Calculated properties

r2SCAN+U run on Mn3 O6 Rh1 in P1 finished: ρ_calc = 5.79 g cm⁻³, DOS at the Fermi level = 0.093 per eV per atom
r2SCAN run on ZrCrP in I4/mmm finished: max. atomic moment = 2.52 μB, magnetic polarization J = 0.00 T, abs((N_↑ − N_↓)/(N_↑ + N_↓)) at E_F = 0.0 %, ferromagnetic stabilization energy relative to the lowest competing magnetic order = -245.8 meV per magnetic atom
HSE06 run on Cd1 Cl1 O2 Tl1 in P2_1/m finished: enthalpy of formation = -0.76 eV atom⁻¹
r2SCAN run on V5Si3C Nowotny phase finished: cell volume per atom = 11.8 Å^3/atom
r2SCAN+U+rVV10 run on Cl10 Cr1 Ni4 in P-1 (remark: the magnetic order is undecided) finished: max. atomic moment = 3.45 μB, magnetic polarization J = 0.00 T, ferromagnetic stabilization energy relative to the lowest competing magnetic order = -8 meV per magnetic atom
r2SCAN+rVV10 run on LiGaSe2 in Pna21 finished: cell volume per atom = 23.1 Å^3/atom [measured: volume 22.98 Å³/atom (diffraction)]
r2SCAN+U+rVV10 run on Br4 Cu1 Ni1 in Pmn2_1 finished: calculated direct band gap = 0.35 eV
r2SCAN run on LiCoVO4 in Imma finished: max. atomic moment = 2.52 μB, magnetic polarization J = 0.00 T, ferromagnetic stabilization energy relative to the lowest competing magnetic order = -170 meV per magnetic atom
PBEsol with the coupling to phonons run on Ag1 O4 Ra2 in I4/mmm finished: Sommerfeld coefficient = 4.60 mJ/(mol K²)
PBEsol+DMFT at 600 K, paramagnetic run on Mg1 Mn1 Te3 V1 in Pmmn, double counting: following, kelvin: 600 finished: paramagnetic DMFT band gap = 0.0 eV, max. long-lived local moment m_z (DMFT, PM phase) = 4.8 μB, maximum instantaneous local moment along a single axis (DMFT) = 4.78 μB
PBE run on O3 Re1 in Fd-3m finished: max. atomic moment = 0.38 μB, magnetic polarization J = 0.17 T, abs((N_↑ − N_↓)/(N_↑ + N_↓)) at E_F = 84 %, ferromagnetic stabilization energy relative to the lowest competing magnetic order = 37 meV per magnetic atom
r2SCAN+U run on La2 Ni1 O5 Zn1 in Ima2 finished: enthalpy of formation = -2.73 eV atom⁻¹
PBEsol run on O2 Pd1 Y1 in R-3m finished: ρ_calc = 6.11 g cm⁻³, DOS at the Fermi level = 0.27 per eV per atom
r2SCAN run on Fe1 O4 Sb1 in P2/c finished: net magnetic moment μ = 0.00 Bohr magnetons per atom
r2SCAN run on CsAg2F5 in C2/c finished: max. atomic moment = 0.42 μB, magnetic polarization J = 0.00 T, ferromagnetic stabilization energy relative to the lowest competing magnetic order = -49.9 meV per magnetic atom
r2SCAN run on Hf1 Ir2 Th1 in P2_1/m finished: cell volume per atom = 20.6 Å^3/atom